Simulation summary

* NiZn6Al6Ge4P12 in I-43m: r2SCAN meta-GGA magnetic moment 0.00 μB per atom
* Sn₃Ge₁₉Si₄ in P1: HSE06 hybrid DFT calculated electronic band gap 1.15 eV
* aluminium arsenide (AlAs) in P4₂/mnm: r2SCAN+rVV10 bulk elastic modulus 69 GPa [observed: AlAs (zincblende, F-43m): bulk modulus 77 GPa]
* W3ReGa2C in Fd-3m: GGA-PBEsol magnetic moment 0.00 μB per atom
* Ta₂Ir₃Zn₂ in I4/mmm: r2SCAN meta-GGA formation energy from the elements -0.51 eV per atom
* SrCu2SnSe4 in Ama2: the study of doping limits (r2SCAN+rVV10, against HSE06's band edges) EF − EV at the p-type doping limit -0.07 eV, n-type pinning energy below the CBM 0.47 eV
* SrTh₃CN₃ in R3m: HSE06 hybrid DFT volumetric mass density 9.58 g/cc, formation energy with respect to competing phases 41 meV/atom
* W2MoGaSi5 in C2, (001) surface, slab: large: r2SCAN meta-GGA r²SCAN adsorption energy of H -0.47 eV
* La2Ir2O7 in Fd-3m, share: 10: HSE06 with 10% exact exchange Eg (HSE06, α = 10%) 0.00 eV
* CdZn4Te5 in P3m1: DD-r2SCANH with spin-orbit coupling calculated electronic band gap 1.85 eV
* Ca₂CdZnAs₂S in R3m: r2SCAN+rVV10 formation energy from the elements -1.22 eV per atom
* LiZr₃Ni₂N in Fd3̄m: GGA-PBEsol bulk elastic modulus 147 GPa
* (2 0 1)-oriented Ag₂BiBr₂F₃ surface in C2/m: r2SCAN meta-GGA surface energy σ 0.17 J/m^2
* V4Mo3Tc in R-3m, (10-11) surface: r2SCAN meta-GGA surface energy σ 3.34 J/m^2
* Na2NiAl10O17 in R3m: r2SCAN meta-GGA largest site-resolved magnetic moment 1.60 μB, saturation magnetization 0.00 T
* Sc₂HfN₃ in Immm: r2SCAN meta-GGA magnetic moment 0.00 μB per atom
* VNi₂Be in P6₃/mmc: GGA-PBEsol magnetic moment 0.00 μB per atom
* Ba₄ScZr₂TaO₁₂ in I4/mmm: r2SCAN meta-GGA atomic volume 14.4 Å³ per atom
* MgGa₂N₂ in R3̄m: r2SCAN meta-GGA bulk elastic modulus 150 GPa
* (1 1 0)-oriented MnCr₂O₆ surface in P4₂/mnm: r2SCAN meta-GGA work function Φ 6.44 eV
* Mn₂CrSbO₆ in R32: r2SCAN+U largest site-resolved magnetic moment 4.07 μB, saturation magnetization 0.00 T, energy advantage of parallel spin alignment over the best alternative arrangement -43 meV per magnetic atom [observed: Mn2CrSbO6 (P21/c): ordered moment 4.8 μB (for Mn, 2 K, neutron powder diffraction)]
* Sn5O6 in P21/c: r2SCAN+rVV10 atomic volume 17.2 Å³ per atom
* Co₂F₅ in C2/c: r2SCAN+U formation energy from the elements -2.19 eV per atom
* NiHf₃S₆ in P2₁/m: r2SCAN meta-GGA bulk elastic modulus 62 GPa